orthorhombic LiCuVO4; PBE; calculated bandgap energy 0.25 eV [experiment: optical gap = 2.15 eV (single crystal, along b, ellipsometry on cooling)]
Ba2ZrTiO6 (Fm-3m); PBEsol; calculated bandgap energy 2.27 eV [experiment: Ba2ZrTiO6 (alloy, Pm-3m): band gap = 3.3 eV (diffuse reflectance)]
hexagonal CdTe; HSE06@PBE; calculated bandgap energy 1.50 eV [experiment: CdTe (P63mc): band gap = 1.47 eV (film, UV-Vis absorption)]
W-Cu compound WCu (P4/mmm, no. 123), -2% (001) biaxial strain; PBE; calculated bandgap energy 0.00 eV